DFT results

| Compound | Space group | System | experiment | Theory | Remark | Calculated bandgap [eV] |
|---|---|---|---|---|---|---|
| ordered Sn₀.₅Ge₀.₅Te | R3̄m, rhombohedral | - | - | DFT-LDA | - | 0.0 |
| Hf1 O8 Si1 Sn2 | Pmmn, orthorhombic | - | - | HSE06 hybrid DFT | - | 3.7 |
| Cd1 Se2 Te4 Zn5 | P3m1, trigonal | on the lattice of MgZn5Se2Te4 | - | PBEsol0 | - | 1.8 |
| ordered In₀.₅Al₀.₅P₀.₅Sb₀.₅ | P3m1, trigonal | on the lattice of InGaPSb | - | HSE06 hybrid DFT | - | 0.8 |
| Ga2 Pb1 Pt2 | P6₃/mmc, hexagonal | - | - | PBEsol+SOC | - | 0.0 |
| Co1 Ir2 Nb1 | Amm2, orthorhombic | - | - | HSE06 hybrid DFT | - | 0.0 |
| C₂H₈N₂ | P2₁/c, monoclinic | at 1 GPa | - | r2SCAN+D4 | - | 4.9 |
| cupric oxide (CuO) | P4₂/mmc, tetragonal | - | - | r2SCAN+rVV10 | - | 0.0 |
| CaTa2O6 | P4/mmm | - | CaTa2O6 (phase not stated): band gap = 4.0 eV | DFT-LDA | - | 1.9 |
| Cd1 Cl6 Cs1 Y1 | P312, trigonal | - | - | HSE06 hybrid DFT | - | 5.6 |
| As2 Ba2 Mg1 | Cmc2₁, orthorhombic | - | - | r2SCAN0 | - | 2.3 |
| Al2 B1 In1 P4 | Imm2, orthorhombic | - | - | HSE06 hybrid DFT | - | 0.0 |
| ordered CrSeCl₀.₅I₀.₅ | Pmm2, orthorhombic | +3% biaxial strain in the (001) plane, other dimensions held | - | HSE12s | - | 1.1 |
| β-germanium telluride | - | - | GeTe (distorted rock salt, R3m): band gap = 0.6 eV | DFT-LDA | doubtful: the gap is so narrow that the bands may be crossed or inverted | 0.1 |
| silver aluminum selenide (AgAlSe₂) | Ama2, orthorhombic | on the lattice of AgGaSe2 | unstrained AgAlSe2 (I-42d): band gap = 2.55 eV | HSE06 hybrid DFT | - | 0.5 |
| ordered Cd₀.₇₅Hg₀.₂₅Te | Fmm2, orthorhombic | -0.75% uniaxial strain along [110] | Cd0.75Hg0.25Te (alloy, F-43m): optical gap = 1.15 eV (film, electrodeposited as x = 0.72, annealed at 300 C with Hg loss, optical absorption) | evGW0@r2SCAN | - | 1.1 |
| Al4 As1 N1 Sb2 | P3m1, trigonal | on the lattice of Ga4NAsSb2 | - | HSE06 hybrid DFT | - | 0.0 |
| Co2 Fe1 Rh1 | I4̄m2, tetragonal | on the lattice of FeIr2Rh | - | HSE06 hybrid DFT | - | 0.0 |
| ordered Ge₀.₅Si₀.₅O₂ | Fdd2, orthorhombic | - | - | HSE06 hybrid DFT | - | 6.4 |
| GeH3BrClF | Pnma | - | - | HSE06+D3(BJ) | - | 4.0 |
| ordered YSc₀.₅Al₀.₅N₂ | C2/m, monoclinic | - | - | PBE0 | - | 2.0 |
| Cr3Si-type Nb₃Si | - | -2.25% biaxial strain in the (001) plane | unstrained Nb3Si (Pm-3n): band gap = 0 eV (a metal, no gap) | HSE06 hybrid DFT | - | 0.0 |
| Mg3Hg4Se2Te5 | R3m | at 4 GPa | - | HSE06 hybrid DFT | - | 0.7 |
| Hg1 S5 Se1 Zn5 | P3m1, trigonal | -2.4% uniaxial strain along [0001], other dimensions held | - | DFT (PBEsol) | - | 1.1 |
| Mo3 Rh1 | Pm3̄n, cubic | +1.5% biaxial strain in the (110) plane | - | BEEF-vdW | - | 0.0 |
| barium iron tantalate (Ba₂FeTaO₆) | P4/mmm, tetragonal | - | - | TPSS | not the ground state | 0.0 |
| Cd3 Cu4 Rh1 | I4/mmm, tetragonal | - | - | HISS | - | 0.0 |
| ordered SrMgZn₀.₅Hg₁.₅Si₂ | Cm, monoclinic | on the lattice of Sr2Mg2ZnCu3Si4 | - | HSE06 hybrid DFT | - | 0.0 |
| Ba4 P1 Rh1 | C2/m, monoclinic | +1.6% biaxial strain in the (001) plane, other dimensions held | - | r2SCAN meta-GGA | - | 0.0 |
| α-B2O3 | P3121 | started as P31 | band gap = 9.0 eV (α, hexagonal) | BLYP | - | 6.6 |
| Ga2 Ge1 Mn5 | I4̄m2, tetragonal | -2% biaxial strain in the (001) plane | - | HSE12s | not the ground state | 0.0 |
| Cu3 Mn1 Ni1 Pd4 | Fmm2, orthorhombic | at 6 GPa | - | PBEsol+DMFT | - | 0.0 |